{"compound": "tetragonal NbO4Y", "method": "PET-MAD-S 1.6 (machine-learned potential)", "atomic volume [Å³/atom]": 12.4, "experiment": "NbO4Y (C2/c): volume = 12.22 Å³/atom (diffraction)"}
{"compound": "In2AlGaTe4", "space_group": "P1", "method": "GGA-PBEsol", "atomic volume [Å³/atom]": 29.5}
{"compound": "Ag2BaSi2", "space_group": "I4/mmm, no. 139", "method": "rev-vdW-DF2", "atomic volume [Å³/atom]": 21.9}
{"compound": "CdPb4STe4", "space_group": "R-3m, no. 166", "system": "under biaxial strain of -1.6% in the (0001) plane", "method": "r²SCAN", "atomic volume [Å³/atom]": 31.2}
{"compound": "Cd2CsKPo2S", "space_group": "Cm, no. 8", "method": "DFT-LDA", "atomic volume [Å³/atom]": 34.6}
{"compound": "Mg2SiO4", "space_group": "I-42d", "method": "PET-MAD-S 1.6 (machine-learned potential)", "atomic volume [Å³/atom]": 11.0, "experiment": "Mg2SiO4 (Pnma): volume = 10.37 Å³/atom (295 K, diffraction)"}
{"compound": "HfTaSi", "space_group": "P4/nmm", "method": "r²SCAN", "atomic volume [Å³/atom]": 17.7}
{"compound": "Ga2TiZn", "space_group": "P4/mmm, no. 123", "method": "r²SCAN", "atomic volume [Å³/atom]": 14.8}
{"compound": "Al3As4In2N", "space_group": "Imm2, no. 44", "method": "SCAN+rVV10", "atomic volume [Å³/atom]": 21.6}
{"compound": "Al4Pt2Ru", "space_group": "R-3m, no. 166", "system": "-1% axial strain in the [0001] direction", "method": "HSE", "atomic volume [Å³/atom]": 14.9}
{"compound": "Ga3SbSe4Te2", "space_group": "Cm, no. 8", "method": "CAM-B3LYP+SOC", "atomic volume [Å³/atom]": 31.9}
{"compound": "KLiO4S", "space_group": "I-4, no. 82", "method": "SCAN", "atomic volume [Å³/atom]": 15.5, "experiment": "KLiO4S (P63): volume = 14.12 Å³/atom (diffraction)"}